DFT results

compound; space group; system; method; remark; magnetic moment per atom [μ_B/atom]; experimental value
HfNbTi2O8; Pmmm; -; r²SCAN; -; 0.03; -
InNi3; Cmmm, #65; using the PdNi3 cell parameters; PBEsol; -; 0.06; -
antiperovskite Fe3NiN; -; at 4.5 gigapascals; PBEsol; -; 1.26; Fe3NiN (Pm-3m) at ambient pressure: saturation moment per atom = 1.43 μB (powder)
H2PbRu2As2O10; C2/m, #12; -; LDA; not the ground state; 0.11; -